1. Ti6V13Ga7 (No. 166): PBE highest spin magnetic moment among all atomic sites 0.000 Bohr magnetons
2. lanthanum oxyiodide (No. 129): HSE06@PBE computed VBM–CBM gap 5.13 eV; vs experimental value: band gap 4.82 eV (powder, diffuse reflectance)
3. SrBiCuS3 (No. 63): PBEsol (remark: doubtful) hole effective mass mh* harmonically averaged over directions 1.445 m_0
4. Ba2ZrTiO6 (No. 25), +3% isotropic strain within the (001) plane: PBE elastic strain energy 21.67 meV/atom, ⟨σ∥⟩ (tension positive) 7.904 GPa
5. PrN (Fm-3m): HSE06 net magnetic moment μ 0.99 μB/atom
6. CsCNS (No. 62), -0.5% isotropic strain within the (001) plane: PBEsol hole effective mass mh* harmonically averaged over directions 4.124 m_0, elastic strain energy 0.136 meV/atom, ⟨σ∥⟩ (tension positive) -0.093 GPa
7. Hg3Zn5S8 (P3m1), +3% biaxial strain in the (0001) plane: MACE-MPA-0 (machine-learned potential) V/N 23.5 Å3/atom
8. MnCoFe6 (No. 25), under 8 GPa: PBEsol longest center-to-vertex distance in the Mn coordination polyhedron 2.431 Å, volumetric change -2.351 %
9. ZrTiCu2 (No. 99): r²SCAN net magnetic moment μ 0.45 μB/atom
10. trigonal tellurium (No. 152), -1.5% isotropic strain within the (0001) plane: LDA frequency of the lowest Γ-point optical mode (negative values denote imaginary frequencies) 77.50 cm^-1
11. In2GaSbAs2 (No. 44): PET-OMat-S (machine-learned potential) Debye temperature ΘD from the average sound velocity 236.6 K
12. FeCo3PdNi3 (No. 115), uniaxial strain ε = +2.4% along [001]: PBEsol cell parameter a 3.513 Å, lattice parameter c 7.211 Å, crystallographic density Dx 9.612 g/cc, mean nearest-neighbour (NN) spacing 2.472 Å, d_min(Co–first shell) 2.466 Å, longest center-to-vertex distance in the Co coordination polyhedron 2.568 Å